Calculated properties

[r²SCAN] Fe₅GaIn₂ (P4/mmm, #123), 10 GPa: lattice constant a = 6.199 Å, lattice constant c = 5.620 Å, density = 8.898 g/cm³, mean distance to the nearest neighbour = 2.549 Å, shortest distance from Fe to its first shell of neighbours = 2.492 Å, longest distance from Fe to its first shell of neighbours = 3.099 Å
[HSE] Sr₅N₂Se₂ (C2/m, #12), +3% equibiaxial strain in (001): lattice constant a = 14.65 Å, lattice constant b = 5.184 Å, lattice constant c = 8.151 Å, density = 4.181 g/cm³, mean distance to the nearest neighbour = 2.716 Å, shortest distance from Se to its first shell of neighbours = 3.118 Å
[r²SCAN] Pb₃SnSe₂Te₂ (P4/mmm, #123), uniaxial strain ε = -0.75% along [110]: lattice constant a = 4.448 Å, lattice constant c = 12.72 Å, density = 7.614 g/cm³, mean distance to the nearest neighbour = 3.128 Å, shortest distance from Te to its first shell of neighbours = 3.132 Å, longest distance from Te to its first shell of neighbours = 3.190 Å
[HSE06+D3] sulfurous anhydride (Aea2, #41), uniaxial strain ε = +2% along [010]: lattice constant a = 6.054 Å, lattice constant b = 6.074 Å, lattice constant c = 6.261 Å, density = 1.848 g/cm³, mean distance to the nearest neighbour = 1.423 Å, shortest distance from S to its first shell of neighbours = 1.423 Å [lab value: SO2 (Aea2): a = 6.07, b = 5.94, c = 6.14 Å (143 K, diffraction, on the paper's own axes); unstrained SO2 (phase not stated): density 1.928 g/cm³ (82 K)]
[GGA-PBEsol] Ti₂Co (I4/mmm, #139), uniaxial strain ε = +2.4% along [110]: lattice constant a = 2.978 Å, lattice constant c = 9.382 Å, density = 6.176 g/cm³, mean distance to the nearest neighbour = 2.536 Å, shortest distance from Ti to its first shell of neighbours = 2.536 Å, longest distance from Ti to its first shell of neighbours = 3.230 Å
[GGA-PBEsol] Co₂Pd₃Ni₂ (R3m, #160): lattice constant a = 2.622 Å, lattice constant c = 43.88 Å, density = 10.57 g/cm³, mean distance to the nearest neighbour = 2.522 Å
[GGA-PBEsol] Mn₄Co₈ZnIn₃ (Pm3̄m, #221): lattice constant a = 5.817 Å, density = 9.289 g/cm³, mean distance to the nearest neighbour = 2.469 Å, shortest distance from Mn to its first shell of neighbours = 2.487 Å, longest distance from Mn to its first shell of neighbours = 2.909 Å
[GGA-PBEsol] TbCuAs₂ (P4/nmm, #129): lattice constant a = 3.881 Å, lattice constant c = 9.516 Å, density = 8.625 g/cm³, mean distance to the nearest neighbour = 2.650 Å, shortest distance from Tb to its first shell of neighbours = 2.907 Å, longest distance from Tb to its first shell of neighbours = 3.159 Å [lab value: a = 3.901, c = 9.901 Å (293 K, diffraction)]